Formula & Symmetry & Functional & Result & expt. \\
\hline
La4B4Br5 & C2/m & r2SCAN+rVV10 & density of states at the Fermi energy 0.053 per eV per atom & - \\
Ni3RhPt4 & I4/mmm, No. 139 & r²SCAN & unscreened intraband plasma energy 5.63 eV; lowest principal unscreened plasma frequency 5.07 eV; lowest plasmon energy 22.55 eV; localised surface plasmon Q factor (−ε_1/ε_2) for 633 nm light 0.74; solar absorptance at zero transmittance 25 %; daylight transmittance of a 10 nm film 17 % & - \\
C8H10N4Se2 & C2/c & r2SCAN+rVV10 & hole mass 5° off [101] 0.82 m0; hole mass along the b-axis 2.0 m0; hole mass 9° off [10−1] 2.8 m0 & - \\
Cs2SrPu2O7 & I4/mmm, No. 139 & r²SCAN & hole effective mass m_h* in the (001) plane 4.1 m0 & - \\
LaPr2NdN4 & P2/m, No. 10 & r²SCAN & hole mass 2° off [10−1] 0.26 m0; hole mass along the b-axis 0.54 m0; hole mass 2° off [101] 0.56 m0 & - \\
PtZnGe & F-43m & r²SCAN & λ_dip (reflectance) 420 nm; R at the reflectance dip 29 % & - \\
PTO & Imma, No. 74 & r2SCAN shifted to the HSE06 gap & refractive index along the a axis at 589 nm 2.75; refractive index at 589 nm for light polarized along b 2.76; refractive index n_c at 589 nm 2.76 & PbTiO3 (P4mm): refractive index 2.6594 (at 632.8 nm, along c, 298 K); PbTiO3 (tetragonal, P4mm): refractive index 2.5715 (in the basal plane, 293 K) \\
SrGa2UBr8 & P2/m, No. 10 & r2SCAN+U & effective density of states in the valence band at room temperature 1.4e+20 cm⁻³; separation of the two highest valence bands in the VBM spin channel 0.24 eV; separation of the valence-band edges of the two spin channels 0.01 eV & - \\
CsYZnO3 & Cmcm & r²SCAN & electron effective mass for density of states calculations 0.39 m0; conduction band effective density of states N_c at room temperature 6e+18 cm⁻³; energy separation to the next conduction band 1.52 eV; effective mass of a hole (m*_h) 5.6 m0; density of states effective mass of holes 16 m0; effective density of states in the valence band at room temperature 1.7e+21 cm⁻³ & - \\
Nb5Mo4Pt & P4/mmm & r²SCAN & 4d orbital population per Nb atom (occupied states) 4.1; occupied Nb 4d band center relative to the Fermi level -2.40 eV; 4d orbital population per Mo atom (occupied states) 5.3; occupied Mo 4d band center relative to the Fermi level -2.16 eV; 5d orbital population per Pt atom (occupied states) 8.8; occupied Pt 5d band center relative to the Fermi level -4.34 eV & - \\
KCdSn & Imm2, No. 44 & r²SCAN & heat of formation -0.3 eV atom⁻¹ & - \\
BTO & P63/mmc, No. 194 & r²SCAN & V/N 14 Å³/atom & BaTiO3 (R3m): volume 12.84 Å³/atom (diffraction) \\